First-principles data

Formula & Space group & Method & Cell volume per atom [Å3/atom] & observed \\
\hline
Ba$_3$CuZnSb$_3$ & Amm2 & r2SCAN & 33.8 & - \\
TmPt$_2$Si$_2$ & I4/mmm & r2SCAN & 16.8 & volume 16.73 Å³/atom (diffraction) \\
Ba$_3$NbBi$_5$ & P6$_3$/mcm & r²SCAN+rVV10 & 33.9 & - \\
TlPbLaCl$_6$ & P-6 & r²SCAN+rVV10 & 25.8 & - \\
stannite Cu$_2$HgSnSe$_4$ & - & HSE06 & 24.9 & volume 24.25 Å³/atom (diffraction) \\
NaCaLaN$_2$ & P3m1 & r²SCAN+rVV10 & 16.9 & - \\
LiZnNb$_3$O$_9$ & P3c1 & r2SCAN & 11.7 & - \\
Rb$_2$LiScCl$_6$ & Fm-3m & r2SCAN & 25.7 & - \\
Ta$_3$Mo$_2$Se$_2$ & I4/mmm & vdW-DF3-opt2 & 18.2 & - \\
Na$_2$SrGeO$_4$ & I-42m & r2SCAN & 13.7 & - \\
ScAlN2 & R-3m & r²SCAN+rVV10 & 9.8 & - \\
PdGe2S2 & R-3 & r2SCAN & 20.3 & - \\
BaAuInBi & Cmcm & r²SCAN+rVV10 & 30.4 & - \\
MgAl2GeAs4 & I-4 & r²SCAN+rVV10 & 23.5 & - \\
NdTiNbO$_6$ & P2$_1$/c & r2SCAN & 12.3 & - \\
KRhBi & P4/nmm & r2SCAN & 33.0 & - \\
TiRh3H & Pm-3m & r2SCAN & 11.6 & - \\
K2CN2 & Cmc21 & r2SCAN & 19.4 & - \\
WTeO$_6$ & R-3 & HSE06 & 12.4 & - \\
SrIn$_2$ & P6$_3$/mmc & r2SCAN & 29.8 & - \\
Hg$_2$SCN & P-1 & optB88-vdW & 22.5 & - \\
RaBe$_2$Cl$_6$ & P-1 & r²SCAN+rVV10 & 23.0 & - \\
Na$_2$GeSeCl$_2$ & Pmn2$_1$ & r²SCAN+rVV10 & 22.6 & - \\
Ca(ClO$_2$)$_2$ & C2 & r2SCAN & 17.1 & Ca(ClO2)2 (Ccce): volume 14.84 Å³/atom (293 K, diffraction) \\